Computed values

Compound  Symmetry  System  Theory  Remark  Result  measured
trigonal tellurium  -  -1.5% biaxial strain in the (11-20) plane  LDA  -  atomic volume 32 Å^3/atom  unstrained Te (P3221): volume 33.77 Å³/atom (diffraction)
PbSiCSn  Cm, monoclinic  -  r²SCAN  -  density of states N(E) averaged over approximately EF ± 0.4 eV 0.312 states/eV per atom  -
wurtzite gallium phosphide  P6₃mc, hexagonal  -  PBEsol  -  atomic volume 20 Å^3/atom  GaP (F-43m): volume 20.24 Å³/atom (diffraction)
HfNbN₂  P6̄m2, hexagonal  +1.5% biaxial strain in the (0001) plane  TPSS  -  density of states N(E) averaged over approximately EF ± 0.2 eV 0.399 states/eV per atom; average band velocity magnitude at EF 4.309 10⁵ m/s  -
PbSnO2  P4mm  -  PBE+D3  -  calculated lowest direct bandgap 1.872 eV  -
Zr3TiO8  Amm2  at 8 GPa  HSEsol  -  calculated lowest direct bandgap 4.464 eV  -
InGaAlP3  Imm2  -1.5% biaxial strain in the (001) plane  GLLB-SC  -  calculated band gap 2.5 eV  -
Sr₂SnZrO₆  P4/mmm, tetragonal  at 12 GPa  HSEsol  -  calculated lowest direct bandgap 6.250 eV  -
wurtzite CuI  P63mc  -  PBE+D3(BJ)  -  calculated band gap 1.3 eV  CuI (F-43m): band gap 3.0 eV (approximate)
InSc₃N₄  Pm, monoclinic  on the lattice of InGa3N4  SCAN  doubtful  hole effective mass (harmonic mean over directions) 2.026 m_e  -
SnGe₅N₈  Pm, monoclinic  -2.4% biaxial strain in the (001) plane  HSEsol  -  calculated lowest direct bandgap 3.113 eV  -
In₂AlP₂Sb  Imm2, orthorhombic  +1% uniaxial strain along [001]  PET-MAD-S 1.6+D3(BJ) (machine-learned potential)  -  atomic volume 26 Å^3/atom  -
O1-nickel dioxide  -  -0.75% biaxial strain in the (0001) plane  GW (G0W0 from PBE)  -  calculated lowest direct bandgap 1.813 eV  -
MoVS2Se2  P3m1  -  LDA  -  total magnetic moment per atom 0.0 μ_B/atom  -
Ga₇P₄As₃  Cm, monoclinic  -  PBEsol  -  average nearest-neighbor distance at the 4-coordinate Ga site 2.395 Å  -
InCuS  Cmme, orthorhombic  -  PET-MAD-S 1.6 (machine-learned potential)  doubtful: it relaxed to a cell whose proportions differ from the given one's by over 8%  atomic volume 26 Å^3/atom  -
NbW3C2N2  Pmm2  -  PBEsol  -  density of states N(E) averaged over approximately EF ± 0.2 eV 0.228 states/eV per atom  -
antifluorite magnesium plumbide  -  at 4 GPa  r²SCAN  -  atomic volume 24 Å^3/atom  Mg2Pb (Fm-3m) at ambient pressure: volume 26.38 Å³/atom (293 K, diffraction)
SnGe₂O₆  C222, orthorhombic  -  PBEsol  -  mass density 3.627 g/cc; mean nearest-neighbor separation 1.760 Å; lattice parameter along the a axis 5.493 Å; unit cell dimension b 9.797 Å; unit-cell edge length c 6.125 Å; average nearest-neighbor distance at the 4-coordinate Ge site 1.739 Å  -
InAl₃N₄  Cm, monoclinic  +1.5% uniaxial strain along [010]  PBEsol  -  conduction-band effective mass 0.23 m_e  -
Ge₃Si₅  Amm2, orthorhombic  -  GFN1-xTB (tight binding)  -  atomic volume 23 Å^3/atom  -
Hg₃Bi₂  Pn3̄m, cubic  -  SevenNet-0 (machine-learned potential)  -  elastic constant C11 26.17 GPa; elastic constant C12 21.30 GPa; elastic constant C44 -0.94 GPa  -
rutile niobium dioxide  -  at 6 GPa  PBEsol  -  atomic volume 11 Å^3/atom  NbO2 (I41/a) at ambient pressure: volume 11.71 Å³/atom (diffraction)
InGaN₂  P3m1, trigonal  -  SCAN  -  conduction-band effective mass 0.08 m_e  -
ZrSiC₂  P3m1, trigonal  on the lattice of TiSiC2  WC  -  calculated band gap 0.4 eV  -
BiPO5  Cc  -  PBE  doubtful  calculated lowest direct bandgap 2.195 eV  -
Co3PtSi8  Cmmm  at 4 GPa  SCAN  -  density of states N(E) averaged over approximately EF ± 0.4 eV 0.260 states/eV per atom  -
LaIn₃  Pm3̄m, cubic  -  PBE  doubtful: the k-mesh, or the interpolation on it, may be too coarse  density of states N(E) averaged over approximately EF ± 0.2 eV 0.526 states/eV per atom; average band velocity magnitude at EF 5.916 10⁵ m/s  -
Zn₂Sn₂C₃  R3m, rhombohedral  -  PBEsol  -  atomic volume 14 Å^3/atom  -
La₂RuMnO₆  Fm3̄m, cubic  -  HSE03  -  total magnetic moment per atom 0.3 μ_B/atom  -
NbNiAl₂  I4̄m2, tetragonal  -  PBE  -  density of states N(E) averaged over approximately EF ± 0.2 eV 0.870 states/eV per atom; average band velocity magnitude at EF 2.973 10⁵ m/s  -
V3ZnO6  Cmmm  -  PBE+U  -  total magnetic moment per atom 0.5 μ_B/atom  -